Computed values

BiCuS₂ in Pnma by DFT-PBEsol => volume per atom 21.2 A^3/atom; vs lab value: volume 21.85 Å³/atom (diffraction)
HfSi₂Ta in R3̄m, (112̄0) facet, d_slab = 5.5 Å by DFT-PBE => density of states N(E) averaged over approximately EF ± 0.2 eV 0.660 states/eV per atom
LiGaO2 in I41/amd, (001) surface, 6.4 Å film by DFT-HSE06 => calculated energy gap 2.99 eV; vs lab value: bulk LiGaO2 (Pna21): band gap 5.6 eV (powder, optical band gap)
TaTi in Cmmm, (010) facet, d_slab = 9.2 Å by RPBE (remark: doubtful: it includes the strain energy of another functional's geometry) => specific surface energy 2.08 J/m²
NbW3S5Se3 in Cm by DFT-PBE (remark: doubtful) => density of states N(E) averaged over approximately EF ± 0.4 eV 0.267 states/eV per atom
YSc2AlN4 in C2/m by PET-OMAD-S (machine-learned potential) => volume per atom 11.3 A^3/atom
CdSeSnTe in R3m, (112̄0) facet, d_slab = 4.3 Å by DFT-PBEsol => calculated minimum direct band gap 1.878 eV
AlGa₂In₂P₅ in Cm, Ti_In (site 1 of 2), site fraction 1/6 by DFT-PBE => net magnetic moment of the simulation cell (spin only) 1 μ_B, maximum atom-resolved spin moment 0.735 μ_B
Na₂NbO₆Ta in Fm3̄m by MACE-MPA-0+D3(BJ) (machine-learned potential) => E_form -2.71 eV/atom
marcasite FeTe2 in Pnnm, (010) surface, 12.3 Å film by DFT-PBEsol (remark: doubtful) => mean nearest-neighbour distance 2.472 Å, film thickness (nucleus to nucleus) 11.16 Å, shortest interatomic distance d_min 2.392 Å
Al₂As₃Ga₄Sb₃ in Cm, (010) facet, d_slab = 6.3 Å by DFT-PBE (remark: doubtful: so small a gap may close between the k-points) => calculated energy gap 0.07 eV
Al₂GaInP₄ in Cm, (010) facet, d_slab = 7.9 Å by DFT-PBEsol => specific surface energy 0.84 J/m²
Al₂As₃In₂P in Amm2 by DFT-PBEsol => calculated energy gap 0.82 eV
paraguanajuatite (bismuth selenide), two-dimensional structure, 2 ML by DFT (LDA) => CBM depth below vacuum 5.43 eV
CMoSTi in P6̄m2, (112̄0) facet, d_slab = 4.8 Å by PET-OMat-S (machine-learned potential) => specific surface energy 1.66 J/m²
GaInO₆Y₂ in R3 by MACE-MPA-0+D3(BJ) (machine-learned potential) => volume per atom 13.0 A^3/atom